PBE gives Pt2Ni3Cu5 (space group C2/m) (-1.5% uniaxial strain along [100]) a lattice parameter a of 4.402 Å, a cell parameter along the b axis of 13.15 Å, a lattice parameter c of 4.491 Å, a D<sub>calc</sub> of 11.88 g/cm3, a mean nearest-neighbor separation of 2.551 Å and a minimum distance from Ni to its nearest neighbors of 2.543 Å.
PBEsol gives fluorite-type nickel disilicide a lattice parameter a of 5.390 Å, a D<sub>calc</sub> of 4.871 g/cm3, a mean nearest-neighbor separation of 2.334 Å and a shortest interatomic distance involving Ni of 2.334 Å. In the lab, it shows a = 5.406 Å (cubic) and a density of 4.803 g/cm³ (cubic).
PBEsol gives MoAl<sub>5</sub> (space group No. 167) a lattice parameter a of 4.913 Å, a lattice parameter c of 26.17 Å, a D<sub>calc</sub> of 4.205 g/cm3 and a mean nearest-neighbor separation of 2.711 Å. When MoAl5 (R-3c) is measured, a = 4.951, c = 26.23 Å (diffraction). When MoAl5 (phase not stated) is measured, the density is 3.981 g/cm³ (X-ray).
PBE+D3(BJ) predicts that ordered GaTe<sub>0.25</sub>Se<sub>0.75</sub> (space group No. 156) (uniaxial strain ε = +1.5% along [1-100]) has a lattice parameter a of 3.900 Å, a lattice parameter c of 15.97 Å, a D<sub>calc</sub> of 5.124 g/cm3, a mean nearest-neighbor separation of 2.494 Å, a minimum distance from Se to its nearest neighbors of 2.507 Å and a longest Se bond length in the first coordination shell of 2.522 Å.
PBEsol predicts that ordered Sn<sub>1.5</sub>Ge<sub>0.5</sub>C (space group No. 119) (uniaxial strain ε = +1% along [110]) has a lattice parameter a of 3.810 Å, a lattice parameter c of 16.17 Å, a D<sub>calc</sub> of 6.408 g/cm3, a mean nearest-neighbor separation of 2.289 Å, a minimum distance from C to its nearest neighbors of 2.230 Å and a longest C bond length in the first coordination shell of 2.252 Å.
rev-vdW-DF2 predicts that Sc<sub>2</sub>Ge<sub>2</sub>Te<sub>5</sub> (space group No. 164) (biaxially strained by +3% in the (0001) plane) has a lattice parameter a of 4.293 Å, a lattice parameter c of 16.70 Å, a D<sub>calc</sub> of 5.440 g/cm3, a mean nearest-neighbor separation of 2.945 Å, a minimum distance from Te to its nearest neighbors of 2.866 Å and a longest Te bond length in the first coordination shell of 3.098 Å.
PBE predicts that CaCu5-type LaNi5 (space group P6/mmm) has a lattice parameter a of 5.000 Å, a lattice parameter c of 3.983 Å, a D<sub>calc</sub> of 8.328 g/cm3 and a mean nearest-neighbor separation of 2.531 Å. Experimentally, LaNi5 (P6/mmm) has a = 5.023, c = 3.983 Å (CaCu5 type) and a density of 8.3 g/cm³ (298 K, as-cast).
PBE+U gives MnNbO<sub>3</sub> (space group No. 161) a lattice parameter a of 5.382 Å and a lattice parameter c of 14.49 Å.
PBE predicts that vacancy-ordered double perovskite Cs2PbCl6 (space group Fm-3m) (+1.5% uniaxial strain along [111]) has a lattice parameter a of 10.86 Å, a D<sub>calc</sub> of 3.560 g/cm3, a mean nearest-neighbor separation of 2.851 Å, a minimum distance from Cl to its nearest neighbors of 2.574 Å, a longest Cl bond length in the first coordination shell of 2.574 Å and a mean lateral strain ε<sub>lat</sub> of -0.362 %. When unstrained Cs2PbCl6 (K2PtCl6 type, Fm-3m) is measured, a = 10.42 Å.
PBEsol predicts that Sr2MgOsO6 (space group Fm-3m) has a lattice parameter a of 7.864 Å, a D<sub>calc</sub> of 6.633 g/cm3 and a mean nearest-neighbor separation of 2.100 Å.
PBEsol predicts that Cs<sub>3</sub>LuCl<sub>3</sub>Br<sub>3</sub> (space group No. 160) (at 1 GPa) has a lattice parameter a of 8.374 Å, a lattice parameter c of 19.01 Å, a D<sub>calc</sub> of 3.969 g/cm3, a mean nearest-neighbor separation of 2.869 Å, a minimum distance from Br to its nearest neighbors of 2.696 Å and a longest Br bond length in the first coordination shell of 2.696 Å.
PBE gives CdZn<sub>2</sub>O<sub>3</sub> (space group No. 119) a lattice parameter a of 3.373 Å, a lattice parameter c of 14.56 Å, a D<sub>calc</sub> of 5.839 g/cm3 and a mean nearest-neighbor separation of 2.047 Å.
PBEsol predicts that ordered Hf<sub>0.5</sub>Ti<sub>0.5</sub>Si<sub>2</sub> (space group No. 38) (uniaxial strain ε = +1% along [001]) has a lattice parameter a of 3.593 Å, a cell parameter along the b axis of 3.575 Å, a lattice parameter c of 14.02 Å, a D<sub>calc</sub> of 6.246 g/cm3, a mean nearest-neighbor separation of 2.519 Å and a minimum distance from Ti to its nearest neighbors of 2.591 Å.
PBE+U predicts that Mg<sub>2</sub>Fe<sub>9</sub>ZnO<sub>16</sub> (space group No. 21) has a lattice parameter a of 8.520 Å, a cell parameter along the b axis of 8.567 Å and a lattice parameter c of 8.571 Å.
PBEsol predicts that Mn<sub>5</sub>CdSe (space group No. 123) has a lattice parameter a of 3.820 Å, a lattice parameter c of 6.820 Å, a D<sub>calc</sub> of 7.776 g/cm3, a mean nearest-neighbor separation of 2.508 Å, a minimum distance from Cd to its nearest neighbors of 2.698 Å and a longest Cd bond length in the first coordination shell of 2.701 Å.
PBEsol predicts that PtNiGeSi (space group No. 26) has a lattice parameter a of 3.510 Å, a cell parameter along the b axis of 5.903 Å, a lattice parameter c of 5.416 Å, a D<sub>calc</sub> of 10.49 g/cm3, a mean nearest-neighbor separation of 2.342 Å and a minimum distance from Pt to its nearest neighbors of 2.357 Å.